Computed values

| crystal | symmetry | case | method | remark | result | experimental value |
|---|---|---|---|---|---|---|
| PdCo3Si4 | R3, no. 146 | Ga_Si (next to 6 Co, 1 Pd and 6 Si), 6.25% Ga | PBEsol | - | cell parameter a 6.329 Å; length of lattice vector c 7.904 Å; average distance from the dopant site to its 13 nearest neighbors 2.625 Å; lattice volume change on a per-atom basis 0.609 % | - |
| LuY2LaO6 | P3m1, no. 156 | - | r2SCAN0 | - | calculated widest DOS gap near the Fermi level E_F 6.610 eV; calculated energy gap between occupied and unoccupied states 6.610 eV | - |
| Al4CuIr | I422, no. 97 | - | PBE | - | cell parameter a 6.081 Å; length of lattice vector c 5.010 Å; density 6.518 g cm⁻³; average distance from each atom to its closest neighbor 2.572 Å; minimum distance between any two atoms 2.505 Å | - |
| OsRu3 | Imm2, no. 44 | - | PBE | - | volume 13.9 Å³/atom | - |
| Ga2TeSe | Cm | sheet, 2 layers | PBE+D3(BJ) | - | reciprocal of the direction-averaged inverse hole effective mass 0.705 m₀ | - |
| NbFeTe3 | P21/m, no. 11 | - | LDA | - | average DOS within approximately ±0.2 eV of the Fermi level 0.509 states/eV per atom; spin polarization around the Fermi energy 14.60 %; maximum local spin moment 1.832 μB | - |
| CoVSi | F-43m, no. 216 | Pd_Co, 12.5% Pd | PBEsol | doubtful | net spin magnetization integrated over the cell 0.256 μB; maximum local spin moment 0.035 μB | - |
| MoW6 | R-3, no. 148 | - | PBE | - | average DOS within approximately ±0.2 eV of the Fermi level 0.456 states/eV per atom | - |
| ordered Sn0.5Ge0.5S0.25Se0.75 | Pm, no. 6 | - | LDA | - | calculated widest DOS gap near the Fermi level E_F 0.696 eV; calculated energy gap between occupied and unoccupied states 0.696 eV | - |
| B2NAs | C2/m, no. 12 | - | r2SCAN+rVV10 | - | calculated band gap 0.00 eV | - |
| NaCl-type cesium fluoride | - | V_Cs^×, 32-atom cell | PBE | - | avg. 1NN radial relaxation around the defect (+ outward, − inward) 0.213 Å; largest displacement of a host atom 0.213 Å | - |
| Cd2ZnTe3 | Cmc21 | (110) surface, 4.4 Å film | RPBE | - | ionization potential 5.45 eV | - |
| orthorhombic magnesium germanium nitride | Pna21, no. 33 | (100)-oriented surface, 11.0 Å film | PBE+D3 | - | ionization potential 4.82 eV | - |
| ScYCl6 | R3, no. 146 | freestanding sheet, 1 layer | PBE | doubtful: it includes the strain energy of another functional's geometry | E_form -2.28 eV per atom | - |
| Pb4C3Ge | P-4m2, no. 115 | V_C^× (site 1 of 2), 32-atom cell | r2SCAN | - | avg. 1NN radial relaxation around the defect (+ outward, − inward) -0.193 Å; largest displacement of a host atom 0.495 Å | - |
| yttrium nickel borocarbide | I4/mmm, no. 139 | (100)-oriented surface, 5.3 Å film | PBEsol | - | specific surface energy 2.45 J/m² | - |
| ThCoSi3 | I4mm | (100) surface, 10.3 Å film | PBEsol | - | average DOS within approximately ±0.2 eV of the Fermi level 0.420 states/eV per atom | - |
| CuScOTe | Pmm2, no. 25 | Cu_i^×, 32-atom cell, from the pure elements | r2SCAN | doubtful: it includes the strain energy of another functional's geometry | energy of formation 0.54 eV | - |
| VZrF6 | I4/mmm, no. 139 | F_i^×, 32-atom cell, from the pure elements | r2SCAN | - | energy of formation -2.64 eV | - |
| CoMoTa2 | Fm-3m, no. 225 | (110)-oriented surface, 4.5 Å film | LDA | doubtful: it includes the strain energy of another functional's geometry | specific surface energy 2.90 J/m² | - |
| orthorhombic germanium monosulfide | Pnma, no. 62 | freestanding sheet, 3 layers | rev-vdW-DF2 | - | calculated band gap 1.33 eV | GeS (Pnma): band gap 1.6 eV (nanostructure, 60 layers, absorption edge) |
| In2GaP3 | Imm2 | Mg substituting for In, 1 in 10 | r2SCAN | - | cell parameter a 4.036 Å; lattice parameter b 12.18 Å; length of lattice vector c 5.783 Å; average distance from the dopant site to its 4 nearest neighbors 2.516 Å; lattice volume change on a per-atom basis -0.463 % | - |
| Ga2PSb | P3m1 | - | PBEsol | - | volume 24.1 Å³/atom | - |
| WSeTe | R3m, no. 160 | freestanding sheet, 1 layer | B3LYP | doubtful | ionization potential 5.01 eV | - |